Ga2YN3 (P3m1, trigonal) was studied in LDA, where its volume equals 13.1 Å³ per atom.
PdCoGe (P-62m, hexagonal) was studied in SevenNet-l3i5 (machine-learned potential), where its volume equals 13.8 Å³ per atom.
Within r²SCAN, Pd8Pb3Si (P-6m2) (at 8 GPa) is found to have a volume of 16.4 Å³ per atom.
ZnNaHBr2 (Pmmm, orthorhombic) (5 GPa) was studied in PET-OMat-S (machine-learned potential), where its volume equals 18.3 Å³ per atom.
AgGaSSe (P3m1) was studied in PBE+D3(BJ), where its volume equals 24.2 Å³ per atom.
GaBN2 (P-62m, hexagonal) was studied in rev-vdW-DF2, where its volume equals 11.5 Å³ per atom.
Within r2SCAN+D3(BJ)-ATM, AlAgTe2 (Amm2, orthorhombic) (2 GPa) is found to have a volume of 25.8 Å³ per atom. In experiments on AlAgTe2 (I-42d) at ambient pressure, the volume is 29.31 Å³/atom (diffraction).
BiCu2Sb (P-6m2, hexagonal) (-2% biaxial strain parallel to (0001)) was studied in PBE, where its volume equals 20.4 Å³ per atom.
SnGeN2 (Ima2, orthorhombic) (-0.75% biaxial strain parallel to (001)) was studied in r²SCAN, where its volume equals 13.8 Å³ per atom.
ZnSbAsO (P4/nmm, tetragonal) (3 GPa) was studied in SevenNet-0 (machine-learned potential), where its volume equals 17.4 Å³ per atom.
Within PBEsol, FeCoB (Ima2) is found to have a volume of 8.5 Å³ per atom.
spinel Ga2MgO4 was studied in PBE, where its volume equals 10.8 Å³ per atom.
Within PBEsol, Sc2YN3 (C2/c, monoclinic) is found to have a volume of 12.3 Å³ per atom.
Li8HfO6 (R-3) (-0.8% biaxial strain in the (0001) plane) was studied in MACE-MPA-0 (machine-learned potential), where its volume equals 9.0 Å³ per atom.
TiO2 (P42/nmc, tetragonal) was studied in LDA, where its volume equals 9.3 Å³ per atom. Experimentally, TiO2 (P42/mnm) has a volume of 10.38 Å³/atom (diffraction).
Hg4Se3Te (P3m1, trigonal) was studied in SevenNet-l3i5 (machine-learned potential), where its volume equals 32.5 Å³ per atom.